Computed values

Hf2ZrCBN (space group Pm), 1/1 SL
functional: PET-OMat-S (machine-learned potential)
Voigt–Reuss–Hill shear modulus: 152.7 GPa
Hill-averaged Young's modulus: 367.2 GPa

PtO2, sheet, two layers, turned 180°, O over O
functional: vdW-DF-C09
binding energy per unit area between the two layers: 0.356 J/m^2

zirconium tin sulfide ZrSnS4 (space group Cmmm)
functional: DFT (PBE)
electronic density of states near the Fermi level (within about 0.4 eV): 0.110 states/eV per atom

Mg3Zn3SSe5 (space group Cm), 1/1 SL
functional: DFT (PBE)
electron effective mass m*: 0.14 m_0

HfCl4 (space group P2/c)
functional: HSE06@PBE
theoretical E_gap: 5.45 eV

Ba2TaSnO6 (space group Fm-3m), 1 + 1 superlattice
functional: DFT-LDA
remark: doubtful: it includes the strain energy of another functional's geometry
E_form: -2.93 eV atom⁻¹

Li2AgSb (space group F-43m)
functional: DFT (PBEsol)
average volume per atom: 17.5 Å^3/atom
experimental value: volume 17.83 Å³/atom (diffraction)

ordered Mo0.5W0.5O3 (space group Fm-3m), 1/1 SL
functional: DFT (PBEsol)
theoretical E_gap: 0.19 eV

Ta2ZrNbSi3Ge (space group Pm), 2 + 2 superlattice
functional: DFT (PBEsol)
average volume per atom: 16.4 Å^3/atom

ZrSeTe, 2D sheet, 2L, parallel orientation, Se eclipsing Se
functional: LDA+SOC
electronic density of states near the Fermi level (within about 0.2 eV): 0.278 states/eV per atom

tantalum selenide TaSe2, 2D sheet
functional: DFT (PBEsol)
remark: doubtful: it includes the strain energy of another functional's geometry
E_form: -0.80 eV atom⁻¹

orthorhombic perovskite BaTiO3
functional: DFT (PBEsol)
average volume per atom: 12.8 Å^3/atom
experimental value: volume 12.87 Å³/atom (diffraction)

IrNiPtCu3 (space group P3m1), 2 + 2 superlattice
functional: DFT (PBE)
average volume per atom: 13.2 Å^3/atom

L10 NiPd, 1/1 SL
functional: MEAM (force field)
average volume per atom: 13.1 Å^3/atom

InGaSTe, 2D sheet, bilayer, one layer rotated by 180°, S at the hollow site
functional: PBE+D3(BJ)
remark: doubtful
CBM depth below vacuum: 3.72 eV

cubic perovskite MgRbF3 (space group Pm-3m)
functional: HSE06@PBE
theoretical E_gap: 9.18 eV

intermetallic AgPtCuAl (space group P4/mmm), 1/1 SL
functional: PET-OMAD-S (machine-learned potential)
single-crystal elastic constant C44: 70.06 GPa
Voigt-Reuss-Hill Poisson ratio ν_VRH: 0.329
isotropic aggregate VP: 4.393 km/s
polycrystalline transverse sound velocity: 2.217 km/s
Debye temperature (elastic): 305.3 K

Ni7Sn4 (space group P-6m2)
functional: DFT (PBEsol)
electronic density of states near the Fermi level (within about 0.4 eV): 0.598 states/eV per atom

1T-SnSSe
functional: PBE+D3(BJ)
E_form: -0.45 eV atom⁻¹

hcp Nb (space group P6_3/mmc)
functional: RPBE
theoretical E_gap: 0.00 eV
experimental value: Nb (Im-3m): band gap 0 eV (a metal, no gap)

molybdenum telluride MoTe2, 2D sheet
functional: DFT (PBE)
remark: doubtful: it includes the strain energy of another functional's geometry
E_form: -0.23 eV atom⁻¹

MnP-type PdGe (space group Pnma)
functional: DFT-LDA
electronic density of states near the Fermi level (within about 0.4 eV): 0.304 states/eV per atom

sodium lithium bismuth telluride NaLiBi2Te4 (space group Pmma), 2/2 SL
functional: HSE06@PBE
remark: doubtful: differences from other cells or methods may come from unequal k-meshes, smearings or other settings
theoretical E_gap: 0.75 eV

HfSeTe, 2D sheet, 180°-twisted bilayer, Te-on-Te stacking
functional: r2SCAN meta-GGA
electron work function: 4.82 eV

ordered AlAs0.5P0.5 (space group P3m1), 1/1 SL
functional: DFT (PBE)
hole effective mass mh* harmonically averaged over directions: 0.326 m_0

3R-MoSSe
functional: PET-OMat-S+D3(BJ) (machine-learned potential)
Voigt–Reuss–Hill shear modulus: 35.83 GPa
Hill-averaged Young's modulus: 89.60 GPa
single-crystal elastic constant C11: 195.0 GPa
single-crystal elastic constant C12: 50.46 GPa
single-crystal elastic constant C13: 17.95 GPa
single-crystal elastic constant C33: 64.20 GPa

GeC, sheet
functional: revTPSS
theoretical E_gap: 2.24 eV

HfSe2, sheet, two layers, turned 180°, Se over Hf
functional: revTPSS
remark: doubtful
ionization potential: 5.58 eV

Sr2SeSO6 (space group P-1), 2/2 SL
functional: MACE-MPA-0 (machine-learned potential)
E_form: -2.19 eV atom⁻¹

ordered InI0.5Br0.5 (space group Amm2), 1/1 SL
functional: r2SCAN meta-GGA
theoretical E_gap: 1.33 eV

ordered Cs0.5Rb0.5Br (space group P4/mmm), 1/1 SL
functional: DFT (PBE)
theoretical E_gap: 4.08 eV

Y2Te2Se, 2D sheet, 180°-twisted bilayer, Te-on-Te stacking
functional: r²SCAN+D3(BJ)-ATM
CBM depth below vacuum: 4.92 eV